DFT results

PBEsol run on ordered Al0.25Ga0.75As0.25Sb0.75 (Pmm2, orthorhombic) finished: formation enthalpy = -0.16 eV/atom
r2SCAN run on MoN2Zn (P6_3/mmc, hexagonal) finished: formation enthalpy = -0.42 eV/atom
rev-vdW-DF2 run on Ag2Cs2S4Th (C2/m, monoclinic) (remark: doubtful: it includes the strain energy of another functional's geometry) finished: formation enthalpy = -1.31 eV/atom
optB88-vdW run on TiAlSe (P4/nmm) finished: formation enthalpy = -0.69 eV/atom
optB88-vdW run on AlPd6Y (P4/mmm, tetragonal) (remark: doubtful: it includes the strain energy of another functional's geometry) finished: formation enthalpy = -0.72 eV/atom
PBEsol run on CaN2Ta (R-3m, rhombohedral) finished: formation enthalpy = -1.39 eV/atom; vs experiment: formation enthalpy = -643.7 kJ/mol (powder, high-temperature oxide melt drop solution calorimetry)
r2SCAN+rVV10 run on Sn6SiS6O2 (Imm2) finished: formation enthalpy = -0.83 eV/atom
r2SCAN run on AgCdI3 (C2/m, monoclinic) finished: formation enthalpy = -0.68 eV/atom
HSE06 run on Al2CaCu2Sc (P-3m1, trigonal) finished: formation enthalpy = -0.36 eV/atom
PBEsol run on SrIrO6I (P312) finished: formation enthalpy = -1.25 eV/atom
BLYP run on Ag2BaS2SeSiTe (Cm, monoclinic) (remark: doubtful: this method may have relaxed the cell to another structure than the given one) finished: formation enthalpy = -0.81 eV/atom
vdW-DF-C09 run on SiTe (Cmc2_1, orthorhombic) (remark: doubtful: it includes the strain energy of another functional's geometry) finished: formation enthalpy = 0.03 eV/atom
SCAN+rVV10 run on AuI4In (I-4, tetragonal) finished: formation enthalpy = -0.58 eV/atom
optB88-vdW run on Au2MgSiTe4 (I-4, tetragonal) finished: formation enthalpy = -0.18 eV/atom
PBEsol run on In2MgSe4 (P-42m, tetragonal) finished: formation enthalpy = -0.71 eV/atom
HSE06 run on Li2S2Se2SnZn (C2, monoclinic) finished: formation enthalpy = -0.97 eV/atom
PBEsol run on ErFTe (P4/nmm, tetragonal) finished: formation enthalpy = -2.48 eV/atom
HSE06 run on PdNiSi2 (Cm) (remark: doubtful: it includes the strain energy of another functional's geometry) finished: formation enthalpy = -0.35 eV/atom
AM05 run on AgAuNi2 (Fm-3m, cubic) finished: formation enthalpy = 0.17 eV/atom
PBEsol run on MgMoRh2 (P4/mmm) finished: formation enthalpy = -0.31 eV/atom
PBEsol run on AgAu2Pd9 (P-3m1, trigonal) finished: formation enthalpy = -0.04 eV/atom
HSE06 run on ordered Pb2Cd0.5Hg0.5S2Se (P1, triclinic) finished: formation enthalpy = -0.50 eV/atom
PBEsol run on B2CoNi (Amm2, orthorhombic) finished: formation enthalpy = -0.37 eV/atom
r2SCAN+rVV10 run on ZrNi2Cd3 (P6/mmm) finished: formation enthalpy = 0.09 eV/atom